crystal, symmetry, case, lab value, functional, remark, result
zircon-type hafnium(IV) silicate, -, -, highest zone-centre phonon 1018 cm⁻¹ (Raman spectroscopy), HSE06, without LO-TO splitting, top zone-centre optical mode 1030 cm^-1
Ag2MgSnS4, I-42m, no spin, -, r2SCAN, -, formation enthalpy -0.65 eV per atom
Rh3Ga(112) slab, I4/mmm, -, -, RPBE, -, Ead of H using RPBE -0.369 eV
MoSi2-type Ti2Pd, I4/mmm, (001) surface, -, r2SCAN, -, E_surf 1.96 J/m2
Pd8Au2Te(20-1) slab, C2/m, -, -, r2SCAN, -, E_surf 1.26 J/m2
BiInTeO6, P-31c, -, -, r2SCAN, -, ρ 7.32 g cm⁻³; E_hull (compound itself excluded from the hull) 22 meV atom⁻¹; cohesive energy of the solid 4.07 eV per atom
AuPS4(1-23) slab, P-1, -, -, r2SCAN+rVV10, -, E_surf 0.13 J/m2
LaCoGeN, P4/nmm, -, -, r2SCAN, -, shear modulus of elasticity 73 GPa; modulus of elasticity in tension 187 GPa
Ag2HgSiTe3Se, Cm, Hg vacancy, -, the study of a defect in DD-RSH-CAM (with r2SCAN+rVV10's lattice and size correction), -, defect acceptor level above the VBM (DD-RSH-CAM) 0.05 eV; DD-RSH-CAM depth of the defect's deepest level from the nearer band edge 0.34 eV
Cs2Cu3NiF10, C2/m, -, -, r2SCAN+U, -, formation enthalpy -2.26 eV per atom
SrGaGe, P6_3/mmc, -, -, r2SCAN+rVV10, -, average volume per atom 24.5 Å^3/atom
monoclinic strontium monoaluminate, -, -, volume 13.71 Å³/atom (diffraction), r2SCAN, -, average volume per atom 13.7 Å^3/atom